Q: What does PBEsol give for PbI2 (lead iodide) in Pnma?
A: The transverse acoustic velocity vT in polycrystalline form is 0.712 km/s and the Debye temperature from elastic constants is 67.89 K.
In the lab, PbI2 (CdI2 type, P-3m1) shows a transverse speed of sound of 1.03 km/s (298 K, Hill average of single-crystal elastic constants, Brillouin scattering) and a Debye temperature of 99.4 K (298 K, from elastic constants, Hill average from single-crystal constants, Brillouin scattering).

Q: What does vdW-DF2 give for HfSeBr2 in R3m (remark: doubtful)?
A: The CBM effective mass is 2.25 m0.

Q: What does PBEsol give for W6Ni7 in R-3m (+0.5% biaxial strain in the (0001) plane)?
A: The V/N is 12.7 Å³/atom.

Q: What does HSE06 give for L21 MnPd2In ((001) biaxial strain, ε = +3%)?
A: The magnetic moment per atom is 1.18 Bohr magnetons per atom.

Q: What does r2SCAN give for PuO in R-3m (+1.6% uniaxial strain along [1-100])?
A: The magnetic moment per atom is 0.00 Bohr magnetons per atom.

Task: estimate the HSE06+D3 result for C14H18Ag2Cl4N2 in C2/m ((001) biaxial strain, ε = +3%).
Answer: maximum first-shell bond length around nitrogen 1.347 angstrom and (001) out-of-plane strain -1.199 %

Q: What does HSE06 give for orthorhombic zirconium(IV) nitride?
A: The heat of formation is -1.69 eV per atom.

Task: estimate the Stillinger-Weber (force field) result for HgCdSTe in R3m (-2% biaxial strain in the (0001) plane) (remark: without LO-TO splitting).
Answer: ω_max(Γ) 338 cm⁻¹

Q: What does PET-MAD-S 1.6 (machine-learned potential) give for Nb2PdTe4 in C2/m?
A: The softest optical mode frequency at q = 0 (negative if unstable) is 44.50 cm⁻¹.

Q: What does PBEsol+SOC give for NpSbTe in P4/nmm?
A: The magnetic moment per atom is 1.11 Bohr magnetons per atom.

Q: What does revTPSS give for Ni4SiGe3 in Pm ((010) biaxial strain, ε∥ = +3%, ε⊥ = 0)?
A: The density of states within about 0.2 eV of the Fermi energy is 0.319 states/eV per atom.

Task: estimate the vdW-DF3-opt1 result for ZrNb3C2P2 in P3m1.
Answer: density of states within about 0.2 eV of the Fermi energy 0.251 states/eV per atom

Q: What does BEEF-vdW give for ZrRuCo4 in F-43m ((001) biaxial strain, ε = -1%)?
A: The density of states within about 0.2 eV of the Fermi energy is 1.066 states/eV per atom, the spin polarization P close to the Fermi level is -62.09 % and the largest atomic spin magnetic moment is 1.470 μB.

Q: What does PET-OMat-S (machine-learned potential) give for NbB2 (niobium diboride) in R-3m?
A: The heat of formation is -0.57 eV per atom.
Experiment gives NbB2 (P6/mmm) a formation enthalpy of -219 kJ/mol (298 K, calorimetry).

Q: What does evGW0@r2SCAN give for ScAl3C3 in P63/mmc?
A: The calculated band gap is 0.87 eV.

Task: estimate the LDA result for ScMn6Al2Ge4 in P-6m2 (non-spin-polarized).
Answer: calculated band gap 0.00 eV